DFT results

With r2SCAN, we obtain for PaAl3 (I4/mmm) an E_f of -0.06 eV atom⁻¹.

Calculations on ScIr3B2 (P6/mmm) with r2SCAN yield an E_f of -0.69 eV atom⁻¹.

Calculations on BaSrSn2N4 (I-4) with r2SCAN yield an E_f of -0.45 eV atom⁻¹.

With r2SCAN, we obtain for TcCo2RuP2 (Pmn2_1) an E_f of -0.51 eV atom⁻¹.

With r²SCAN+rVV10, we obtain for PdZr2S4 (Pm) (NSP calculation) an E_f of -1.53 eV atom⁻¹.

With r2SCAN, we obtain for Cr4NiB4H (Immm) an E_f of -0.29 eV atom⁻¹.

Measurements on CrF4 (P42/mnm) find a formation enthalpy of -1203 kJ/mol (give or take 0.027, at 298 K, from gas-phase and heterogeneous equilibria). With r²SCAN+U, we obtain for alpha-chromium tetrafluoride an E_f of -2.60 eV atom⁻¹.

With PBE, we obtain for BeCN2 (I-43m) an E_f of -0.45 eV atom⁻¹.

With vdW-DF3-opt2, we obtain for LiGaS2 (lithium thiogallate) (I-42d) an E_f of -1.08 eV atom⁻¹.

Calculations on EuRh2Be2 (I4/mmm) with PBE yield an E_f of -0.40 eV atom⁻¹.

With HSE06, we obtain for LiCaZnO2F (P3m1) an E_f of -2.42 eV atom⁻¹.

With PBE, we obtain for CsRh2P2 (I4/mmm) an E_f of -0.77 eV atom⁻¹.

In the lab, LiAlSi2O6 (C2/c) shows a formation enthalpy of -3054 kJ/mol (298.15 K, critical compilation of experimental data). Calculations on LiAlSi2O6 (C222) with r²SCAN+rVV10 yield an E_f of -3.05 eV atom⁻¹.

With r²SCAN+U, we obtain for LiCo(SO4)2 (C2/m) an E_f of -1.61 eV atom⁻¹.

Calculations on ordered CoI0.75Br2.25 (R32) with r²SCAN+rVV10 yield an E_f of -0.37 eV atom⁻¹.

With r2SCAN, we obtain for RuRh3Ga4 (Im-3m) an E_f of -0.68 eV atom⁻¹.

With r²SCAN+U, we obtain for Li2CoFe3O6 (C2) an E_f of -1.72 eV atom⁻¹.

Calculations on K2Na4Te3 (I4/mmm) with r2SCAN yield an E_f of -1.18 eV atom⁻¹.

As measured, MnS2 (hauerite, Pa-3) has a formation enthalpy of -223.8 kJ/mol (298 K). With PBE, we obtain for MnS2 (manganese disulfide) (Pnnm) an E_f of -0.54 eV atom⁻¹.

As measured, SrSO4 (Pnma) has a formation enthalpy of -1444.7 kJ/mol (298 K). Calculations on SrSO4 (strontium sulfate) (Cmcm) with PBE yield an E_f of -2.22 eV atom⁻¹.

Calculations on Na5Ni3O8 (C2/m) with r2SCAN yield an E_f of -1.35 eV atom⁻¹.

With r²SCAN+U, we obtain for LiNi2FeO4 (P2/m) an E_f of -1.56 eV atom⁻¹.

Calculations on KTlZnCl4 (P21/m) with r²SCAN+rVV10 yield an E_f of -1.65 eV atom⁻¹.

With r²SCAN+rVV10, we obtain for CsTi2O3N (P-1) an E_f of -2.67 eV atom⁻¹.

With r2SCAN, we obtain for Mn5Co8Ge3 (Cmmm) an E_f of -0.24 eV atom⁻¹.

Calculations on K2Os2O9 (R-3) with r2SCAN yield an E_f of -1.24 eV atom⁻¹.

Calculations on TiV2O7 (C2) with r2SCAN yield an E_f of -2.73 eV atom⁻¹.

Calculations on Li2HgHfF8 (I-4) with r2SCAN yield an E_f of -3.19 eV atom⁻¹.

Calculations on Hg3AsSe4I (P6_3mc) with r²SCAN+D4 yield an E_f of -0.13 eV atom⁻¹.

Calculations on KInCr2F6 (I422) with r²SCAN+U yield an E_f of -2.59 eV atom⁻¹.

With r2SCAN, we obtain for NaLaEuH6 (P3) an E_f of -0.59 eV atom⁻¹.

Calculations on Mn7O6F2 (Cm) with r²SCAN+U yield an E_f of -2.07 eV atom⁻¹.